First-principles data

When LaScBr4Cl2 [Pm] is calculated with r²SCAN+D3(BJ), the static dielectric constant is 9.6.
We ran PBE+D4 on a neutral Sb vacancy (site 3 of 3) in BiSb3SeTe5 [Cm] (30-atom cell, from the pure elements) (remark: doubtful: it includes the strain energy of another functional's geometry) and found that its energy of formation is 1.90 eV.
When a (001) slab of Ta3Ge4Si2 [C2] (20.0 Å film) is calculated with DFT (LDA), the electron work function is 4.60 eV.
We ran DFT (LDA) on a Br atom occupying a S lattice site (Br_{S}) (site 2 of 5) in Ti3S5Se [P3m1] (1 in 20) and found that its near-Fermi-level density of states (DOS, window half-width ≈ 0.4 eV) is 0.300 states/eV per atom.
When neutral Sb on the Ga site (Sb_{Ga}) (next to 4 As) in ordered GaAs0.5Sb0.5 [R3m] (32-atom cell, from the pure elements) is calculated with PET-OMat-S (machine-learned potential), the energy of formation is 1.62 eV.
When neutral interstitial H (H_{i}) in In2AlP2Sb [I4mm] (30-atom cell, from the pure elements) is calculated with PET-OMAD-S (machine-learned potential), the energy of formation is -0.09 eV.
Measurements on undoped Ba2ScTaO6 (Fm-3m) find a band gap of 4.66 eV (powder, diffuse reflectance). We ran DFT-PBEsol on a Cl atom occupying an O lattice site (Cl_{O}) (next to 1 Ta) in Ba2ScTaO6 [P4/mmm] (1 in 24) and found that its calculated largest spacing between adjacent energy levels near the Fermi level is 1.331 eV and its calculated energy of the lowest unoccupied state relative to the highest occupied state is 0.000 eV.
When undoped SiO2 (phase not stated) is measured, the band gap is 9.0 eV (300 K). We ran DFT-PBEsol on a neutral Si vacancy (V_{Si}) (site 1 of 2) in SiO2 [C2] (36-atom cell) and found that its calculated largest spacing between adjacent energy levels near the Fermi level is 3.480 eV and its calculated energy of the lowest unoccupied state relative to the highest occupied state is 0.504 eV.
When a neutral Mo vacancy (V_{Mo}) in HfMoC [Pnma] (24-atom cell) is calculated with DFT-PBE, the near-Fermi-level density of states (DOS, window half-width ≈ 0.4 eV) is 0.583 states/eV per atom.
We ran DFT-PBEsol on the (110) surface of Mg2PdZn [P4/mmm] (6.8 Å film) and found that its electron work function is 4.08 eV.
We ran DFT (LDA) on an Al atom occupying a Ga lattice site (Al_{Ga}) (6-fold site) in α-Ga4GeO8 (1 in 8) (remark: doubtful: it includes the strain energy of another functional's geometry) and found that its substitution energy is -3.12 eV.
When La3Pb7 [Cmmm] is calculated with PBE+rVV10L (remark: doubtful: it includes the strain energy of another functional's geometry), the heat of formation is -0.51 eV/atom.